| formula | symmetry | system | experimental value | method | remark | result |
|---|---|---|---|---|---|---|
| Ba4Bi3SbO10 | P1 | - | - | DFT-PBEsol | - | formation energy -2.02 eV per atom |
| Zr2AgAl2 | P4/mbm | - | - | r2SCAN+rVV10 | - | DOS near E_F (about ±0.2 eV) 0.399 states/eV per atom |
| SrS | R3m | - | SrS (Fm-3m): volume = 27.27 Å³/atom (diffraction) | MS1 | - | V/N 28.2 A^3/atom |
| LiZrSe2 | P-3m1 | - | - | DFT (LDA) | - | DOS near E_F (about ±0.2 eV) 0.380 states/eV per atom; mean Fermi velocity ⟨v_F⟩ 5.497 10⁵ m/s |
| ZrV2N | P4/nmm | - | - | DFT-HSE06 | - | V/N 12.8 A^3/atom |
| cinnabar-type CdTe | - | - | - | DFT-r2SCAN | - | lowest zone-center optical phonon frequency (negative if imaginary) 16.36 cm⁻¹ |
| Zr2Nb | I4/mmm | - | - | DFT-HSE06 | - | computed E_gap 0.00 eV |
| Cu2Si | R-3m | - | - | optB88-vdW | - | formation energy 0.12 eV per atom |
| BeCuAgGeTe4 | I-4 | - | - | DFT-PBEsol | - | V/N 26.5 A^3/atom |
| TiP-type HfP | P63/mmc | - | a = 3.65 Å (hexagonal), density = 9.78 g/cm³ (hexagonal, theoretical (X-ray) density) | DFT-r2SCAN | - | lattice constant a 3.665 Å; cell length c 12.35 Å; mass density 9.684 g/cm3; ⟨d_NN⟩ 2.589 Å |
| NbRu3Si2 | P4/mmm | - | - | rev-vdW-DF2 | - | DOS near E_F (about ±0.2 eV) 0.548 states/eV per atom |
| PdCu | R-3m | - | - | DFT (LDA) | - | (ρλ)_ab 7.124 10⁻¹⁶ Ω m²; ρ_0λ along c 12.49 10⁻¹⁶ Ω m² |
| Pb2SiS4 | P21/m | - | Pb2SiS4 (P21/c): volume = 24.43 Å³/atom (diffraction) | DFT-HSE06 | - | V/N 25.3 A^3/atom |
| dhcp Pd | P63/mmc | - | - | HSE12s | - | DOS near E_F (about ±0.2 eV) 1.433 states/eV per atom; mean Fermi velocity ⟨v_F⟩ 2.988 10⁵ m/s |
| LuNi3Cu2 | P6/mmm | - | - | N12 | - | DOS near E_F (about ±0.4 eV) 0.761 states/eV per atom |
| ZnSiN2 | R3m | +6.75% shear strain between [1-100] and [0001] | - | DD-r2SCANH | - | computed smallest valence-to-conduction band gap at the same k-point 2.344 eV |
| beta-PbO2 | P42/mnm | +1% biaxial strain in the (110) plane | unstrained PbO2 (P42/mnm): highest zone-centre phonon = 653 cm⁻¹ (Raman) | PET-MAD-S 1.6+D3(BJ) (machine-learned potential) | without LO-TO splitting | highest phonon wavenumber at q = 0 (without LO–TO splitting) 633 cm⁻¹ |
| MgZnCd2STe3 | Pm | - | - | DFT-r2SCAN | - | formation energy -0.74 eV per atom |
| Cu2In4SbPS4 | C222 | - | - | DFT-r2SCAN | - | V/N 24.1 A^3/atom |
| RhIr3 | Cmmm | - | - | DFT-PBEsol | - | λ_ep 0.402; electronic mean free path at T = 300 K 7.905 nm |
| PdCd3 | Fmmm | - | - | DFT-r2SCAN | - | computed E_gap 0.00 eV |
| PtCu3 | I4/mmm | - | - | DFT-PBEsol | - | bulk modulus K 197 GPa |
| MgBeGeSiAs4 | I-4 | on the lattice of MnBeGeSiAs4 | - | DFT-HSE06 | - | computed smallest valence-to-conduction band gap at the same k-point 1.813 eV |
| Ba2PtO4 | Cmmm | - | - | SG4 | - | lowest zone-center optical phonon frequency (negative if imaginary) 63.26 cm⁻¹ |
| HfSe2IBr | C2 | - | - | r2SCAN+D3(BJ) | - | V/N 30.2 A^3/atom |
| InGa2AlP4 | P3m1 | - | - | PET-MAD-S 1.6 (machine-learned potential) | without LO-TO splitting | highest phonon wavenumber at q = 0 (without LO–TO splitting) 446 cm⁻¹ |
| Ge6SiC | P3m1 | +1.5% biaxial strain in the (0001) plane | - | GFN1-xTB (tight binding) | - | lowest zone-center optical phonon frequency (negative if imaginary) 40.12 cm⁻¹ |
| NbPdGe | P63mc | - | - | MVS | - | DOS near E_F (about ±0.2 eV) 0.644 states/eV per atom |
| GaNbO4 | P21212 | on the lattice of AlNbO4 | - | DD-r2SCANH | - | computed E_gap 4.22 eV |
| Ta3VMo2 | P4/mmm | - | - | DFT-HSE06 | - | DOS near E_F (about ±0.2 eV) 0.837 states/eV per atom |
| KLiTe | Pnma | - | - | PET-OMat-S (machine-learned potential) | - | lowest zone-center optical phonon frequency (negative if imaginary) 50.67 cm⁻¹ |
| BiInO3 | R3c | - | - | HSE06+BSE | - | lowest direct exciton binding energy 0.435 eV; excitation energy of the lowest-lying bright excitonic state 3.991 eV; refractive index at 589 nm including excitonic effects 2.577 |